First-principles data

GGA-PBEsol predicts that Ag_Sr in monoclinic BaSrTiS4 (P21/m) (1 of 4 replaced) has a calculated largest gap near EF of 1.536 eV and a calculated energy gap between occupied and unoccupied states of 0.119 eV. mTASK predicts that Fe_Ge in tetragonal ScGeNbO6 (P42nm) (25% Fe-doped) (remark: doubtful) has a calculated largest gap near EF of 0.950 eV. r2SCAN meta-GGA gives orthorhombic InGa2AlAs4 (Amm2) a calculated largest gap near EF of 0.828 eV and a calculated energy gap between occupied and unoccupied states of 0.828 eV. HSE06+D3 gives O_S (site 1 of 3) in monoclinic Si2S3Se (Cm) (4.17% O-doped) a calculated largest gap near EF of 3.826 eV and a calculated energy gap between occupied and unoccupied states of 3.826 eV. HSEsol gives Rh_Ge in monoclinic In2Ge2O7 (1 of 8 replaced) a calculated largest gap near EF of 2.283 eV, a calculated energy gap between occupied and unoccupied states of 2.283 eV, a net spin magnetization integrated over the cell of 1 Bohr magnetons and a maximum spin magnetic moment on a single atom of 0.540 Bohr magnetons. In experiments on undoped In2Ge2O7 (C2/m), the band gap is 4.43 eV. DD-r²SCANH gives Cl substituting for S (site 5 of 7) in Mg4Zn4S7Se (Pm) (1 in 14) (remark: doubtful) a calculated largest gap near EF of 1.562 eV, a calculated energy gap between occupied and unoccupied states of 1.248 eV, a net spin magnetization integrated over the cell of 1 Bohr magnetons and a maximum spin magnetic moment on a single atom of 0.141 Bohr magnetons. optB88-vdW gives Hf substituting for Ti in ZnTiF6 (P-31c) (1 in 6) a calculated largest gap near EF of 4.105 eV and a calculated energy gap between occupied and unoccupied states of 4.105 eV. AM05 predicts that wurtzite InP has a calculated largest gap near EF of 0.639 eV and a calculated energy gap between occupied and unoccupied states of 0.639 eV. As measured, InP (P63mc) has a band gap of 1.42 eV (nanostructure, 300 K, photoluminescence). HSE06 hybrid DFT predicts that Te_As (site 3 of 4) in monoclinic InGa3As4 (Pm) (1 of 16 replaced) has a calculated largest gap near EF of 0.613 eV and a calculated energy gap between occupied and unoccupied states of 0.000 eV. Experimentally, In0.25Ga0.75As (alloy, F-43m) has a band gap of 1.18 eV (film, strained on GaAs, optical measurement). HSE06 hybrid DFT predicts that InGa7P6As2 (Cm) has a calculated largest gap near EF of 1.867 eV and a calculated energy gap between occupied and unoccupied states of 1.867 eV. HSE06 hybrid DFT predicts that neutral Va_Sb (site 4 of 5) in triclinic In7P2Sb5 (P1) (28-atom simulation cell) has a calculated largest gap near EF of 0.282 eV and a calculated energy gap between occupied and unoccupied states of 0.000 eV. GGA-PBEsol predicts that Cd substituting for Ag (site 2 of 2) in LiAg2SbSe4 (I-4) (1 in 8) has a calculated largest gap near EF of 0.482 eV and a calculated energy gap between occupied and unoccupied states of 0.000 eV.